DFT results

Q: What does DFT-PBEsol give for B1 ScN (+1% (001) biaxial strain) (remark: without LO-TO splitting)?
A: The highest zone-center phonon frequency is 328 cm-1.
Measurements on ScN (Fm-3m) find a highest zone-centre phonon of 340.7 cm⁻¹ (film, spectroscopic ellipsometry).

Task: estimate the EAM (force field) result for Ag3Cu4Al3 in P3m1 (+3% biaxial strain in the (0001) plane).
Answer: volume 16 Å³/atom

Task: estimate the DFT (LDA) result for HfZr2Se6 in P-3m1.
Answer: density 6.955 g/cm³, mean distance to the nearest neighbour 2.744 Å, lattice constant a 4.300 Å, lattice constant c 12.45 Å and mean distance from the Se site to its 4 nearest neighbours 2.803 Å

Task: estimate the PET-OMat-S (machine-learned potential) result for VPt3 in Pm-3m (-1.5% biaxial strain in the (111) plane).
Answer: volume 15 Å³/atom
In the lab, unstrained VPt3 (Pm-3m) shows a volume of 14.49 Å³/atom (diffraction).

Task: estimate the DFT-PBEsol result for BaAlSi in P-6m2, No. 187.
Answer: formation energy -0.4 eV/atom

Task: estimate the DFT-PBEsol result for TiHfCN in P4/mmm, No. 123 (-0.8% strain applied along the [001] axis).
Answer: calculated band gap 0.0 eV

Q: What does PET-OMat-S (machine-learned potential) give for WPI in P-6m2, No. 187 (remark: doubtful: it includes the strain energy of another functional's geometry)?
A: The formation energy is 0.4 eV/atom.

Q: What does DFT-PBE give for Cd3SeTe2 in P3m1 (P3m1 order with 17% unlike pairs)?
A: The energy relative to the P3m1 order with 33% unlike pairs is -0.994 meV/atom.

Task: estimate the PBE+D4 result for K<sub>3</sub>SbTe<sub>4</sub> in I-43m, No. 217.
Answer: shear modulus (Hill average) 5.64 GPa, Young's modulus (Hill average) 14.94 GPa, elastic constant C11 26.44 GPa, elastic constant C12 8.21 GPa and elastic constant C44 4.04 GPa

Q: What does SCAN give for YbReMnSb2 in P3m1 (+1.5% uniaxial strain along [0001]) (remark: doubtful; 4f moments left out)?
A: The density of states within about 0.2 eV of the Fermi level is 0.581 states/eV per atom, the spin polarisation near the Fermi level is 42.56 % and the largest spin moment on one atom is 3.207 μB.

Q: What does MEAM (force field) give for MnFeNi<sub>2</sub> in Pmmm, No. 47 (-2.4% (001) biaxial strain)?
A: The energy relative to the unstrained cell is 12.84 meV/atom and the mean in-plane stress, positive in tension is -7.487 GPa.

Task: estimate the PET-OMAD-S (machine-learned potential) result for beta-Y<sub>2</sub>Si<sub>2</sub>O<sub>7</sub>.
Answer: volume 13 Å³/atom
Measurements on Y2Si2O7 (C2/m) find a volume of 12.91 Å³/atom (100 K, diffraction).

Task: estimate the DFT-PBEsol result for MgLu<sub>2</sub>S<sub>4</sub> in Fd-3m, No. 227 (Fd-3m symmetry before optimization).
Answer: energy relative to the I41/amd structure 0.000 meV/atom

Q: What does PBE+U give for AgCoAsO<sub>4</sub> in P2<sub>1</sub>/c, No. 14?
A: The formation energy is -1.4 eV/atom.

Q: What does DFT-PBE give for Cu<sub>3</sub>Sn in Pmmn, No. 59 (under an applied pressure of 3 GPa)?
A: The volume is 14 Å³/atom.
As measured, Cu3Sn (Pmmn) at ambient pressure has a volume of 14.05 Å³/atom (diffraction).

Task: estimate the DFT-PBE result for MgCdSSe in P3m1 (-2.4% biaxial strain in the (10-10) plane).
Answer: energy relative to the unstrained cell 6.795 meV/atom and mean in-plane stress, positive in tension -1.720 GPa

Task: estimate the DFT (LDA) result for GaS in P-6m2, No. 187 (+3% (0001) biaxial strain).
Answer: energy relative to the unstrained cell 15.34 meV/atom and mean in-plane stress, positive in tension 3.924 GPa

Task: estimate the PET-MAD-S 1.6 (machine-learned potential) result for TiPdSi2 in Pmn21 (-1% uniaxial strain along [001]).
Answer: volume 14 Å³/atom

Task: estimate the vdW-DF-cx result for moschelite (HgI) in I4/mmm.
Answer: calculated band gap 1.4 eV
In the lab, it shows a band gap of 2.37 eV (at 300 K, by optical absorption, on a single crystal).

Task: estimate the DFT-PBEsol result for IrNiGeSi in Pm, No. 6 (in the unit cell of CoNiGeSi).
Answer: density of states within about 0.2 eV of the Fermi level 0.370 states/eV per atom

Q: What does PBEsol+D3(BJ) give for Mg4SnZnO6 in P2/m?
A: The calculated smallest direct gap is 1.415 eV.

Task: estimate the hybrid DFT (HSE06) result for a two-dimensional (2D) nanosheet of Cd<sub>2</sub>SSe (remark: doubtful).
Answer: ionization energy 5.4 eV

Task: estimate the DFT-PBEsol result for GeSiN<sub>2</sub>O in Cm, No. 8 (-1% (001) biaxial strain).
Answer: volume 13 Å³/atom

Q: What does DFT (LDA) give for CdSn<sub>5</sub>O<sub>6</sub> in Cm, No. 8 (+1.5% strain applied along the [100] axis)?
A: The volume is 17 Å³/atom.

Task: estimate the SevenNet-l3i5 (machine-learned potential) result for Nb7WCN5 in Amm2.
Answer: shear modulus (Hill average) 91.07 GPa, Young's modulus (Hill average) 246.0 GPa, Poisson's ratio (Hill average) 0.350, longitudinal speed of sound in a polycrystal 6.670 km/s, transverse speed of sound in a polycrystal 3.200 km/s and elastic Debye temperature 465.1 K

Task: estimate the DFT (r2SCAN) result for Ba<sub>3</sub>ZrTi<sub>2</sub>O<sub>9</sub> in Amm2, No. 38.
Answer: mean electron effective mass 0.85 m_e

Q: What does LAK give for SnSi<sub>4</sub>CGe<sub>4</sub> in R3m, No. 160?
A: The volume is 21 Å³/atom.

Task: estimate the Stillinger-Weber (force field) result for Zn<sub>4</sub>S<sub>2</sub>SeTe in P3m1, No. 156.
Answer: shear modulus (Hill average) 35.98 GPa, Young's modulus (Hill average) 96.19 GPa, elastic constant C11 168.6 GPa, elastic constant C12 84.75 GPa, elastic constant C13 64.40 GPa and elastic constant C33 131.6 GPa

Task: estimate the DFT-PBE result for SnZnSeTe in P4/mmm, No. 123.
Answer: calculated band gap 0.0 eV

Q: What does DFT-PBEsol give for C14 HfAl<sub>2</sub> in P6<sub>3</sub>/mmc, No. 194 (-1.6% (0001) biaxial strain)?
A: The density of states within about 0.4 eV of the Fermi level is 0.333 states/eV per atom, the energy relative to the unstrained cell is 8.295 meV/atom and the mean in-plane stress, positive in tension is -5.002 GPa.

Task: estimate the DFT-PBE result for In<sub>2</sub>PAs in P3m1, No. 156 (remark: without LO-TO splitting).
Answer: highest zone-center phonon frequency 288 cm-1

Q: What does PET-MAD-S 1.6 (machine-learned potential) give for ZrNbTi<sub>2</sub>Si<sub>4</sub> in Pmm2, No. 25 (remark: without LO-TO splitting)?
A: The highest zone-center phonon frequency is 392 cm-1.